First-principles data

compound & symmetry & system & functional & remark & result & observed \\
\hline
rhombohedral TaNb$_{2}$Au$_{6}$ & R$\bar{3}$m, no. 166 & - & BEEF-vdW & - & volume 17.8 Å³ per atom & - \\
orthorhombic ordered PbSe$_{0.25}$Te$_{0.75}$ & Cmmm, no. 65 & - & r2SCAN50 & - & theoretical smallest direct gap 2.512 eV & - \\
monoclinic Li$_{2}$ThSnSe$_{4}$ & P2/m, no. 10 & -1% biaxial strain in the (001) plane & PBEsol & doubtful & mean electronic relative permittivity 9.444; long-wavelength refractive index (mean over directions) 3.073 & - \\
tetragonal SrZn$_{2}$SnGe & I4mm, no. 107 & - & HISS & without LO-TO splitting & highest zone-center phonon 217 cm⁻¹ & - \\
MgZr2Rh & P4mm & at 6 GPa & HISS & - & lowest optical phonon at the zone centre (negative if imaginary) 139.6 cm⁻¹ & - \\
tetragonal Ru$_{2}$AgGa$_{4}$ & I4/mmm, no. 139 & - & rev-vdW-DF2 & - & density of states within about 0.2 eV of the Fermi level 0.456 states/eV per atom & - \\
orthorhombic ordered Zr$_{1.5}$Ti$_{0.5}$N & Amm2, no. 38 & - & r²SCAN & - & phonon-limited resistivity at 300 K 35.7 μΩ cm & - \\
monoclinic Rb$_{2}$NaInICl$_{3}$ & Pm, no. 6 & - & PBEsol & - & elastic Debye temperature 130.1 K & - \\
trigonal TiPtZn & P$\bar{3}$m1, no. 164 & - & HSE06 & - & theoretical band gap 0.00 eV & - \\
rhombohedral ordered GaP$_{0.25}$As$_{0.75}$ & R3m, no. 160 & - & HSE06 & - & theoretical band gap 1.59 eV & GaP0.25As0.75 (alloy, F-43m): band gap = 1.72 eV (film, photoluminescence) \\
monoclinic ordered In$_{0.75}$Al$_{0.25}$Sb$_{0.5}$As$_{0.5}$ & C2, no. 5 & - & r²SCAN & - & lowest optical phonon at the zone centre (negative if imaginary) 51.92 cm⁻¹ & - \\
cubic GaPd$_{2}$Cu & Fm$\bar{3}$m, no. 225 & - & r2SCAN+rVV10 & - & volume 13.5 Å³ per atom & - \\
tetragonal InAl$_{2}$N$_{3}$ & I$\bar{4}$m2, no. 119 & +0.5% biaxial strain in the (001) plane & MACE-MPA-0 (machine-learned potential) & - & volume 12.2 Å³ per atom & - \\
cubic TaZrMn$_{4}$ & F$\bar{4}$3m, no. 216 & on the lattice of HfZrMn4 & SevenNet-l3i5 (machine-learned potential) & without LO-TO splitting & highest zone-center phonon 219 cm⁻¹ & - \\
Sr2ThLi2Te5 & C2/m & - & r²SCAN & - & lowest optical phonon at the zone centre (negative if imaginary) 44.18 cm⁻¹; mean electronic relative permittivity 6.485; long-wavelength refractive index (mean over directions) 2.547 & - \\
cubic PtFe$_{2}$ & Fm$\bar{3}$m, no. 225 & - & HSE06 & - & theoretical band gap 0.00 eV & - \\